Calculated properties

Task: estimate the vdW-DF-cx result for CdGeP2 (P-4m2).
Answer: volume 22.4 Å^3/atom
Experiment gives CdGeP2 (I-42d) a volume of 22.15 Å³/atom (diffraction).

Task: estimate the Tersoff (force field) result for hexagonal GaN ((11-20) in-plane biaxial strain of +3%).
Answer: volume 11.8 Å^3/atom
Experiment gives unstrained GaN (P63mc) a volume of 11.52 Å³/atom (diffraction).

Task: estimate the rVV10 result for NbWS3Se (P3m1).
Answer: bulk modulus 54 GPa

Q: What does vdW-DF3-opt1 give for YPbGe (Pm)?
A: The volume is 24.1 Å^3/atom.

Q: What does HSEsol give for ordered Fe3Al0.5Ga0.5Si2 (I4/mmm) (+1.5% uniaxial strain parallel to [001])?
A: The computed energy gap is 0.00 eV.

Q: What does PET-OMat-S (machine-learned potential) give for RbK2YI6 (R-3)?
A: The bulk modulus is 10 GPa.

Task: estimate the DFT-LDA result for Al2NP (Pmn21) (pressurized to 6 GPa).
Answer: volume 13.6 Å^3/atom

Q: What does PBEsol+D3(BJ) give for Li2O (Fm-3m)?
A: The volume is 7.8 Å^3/atom.
Experiment gives it a volume of 8.26 Å³/atom (diffraction).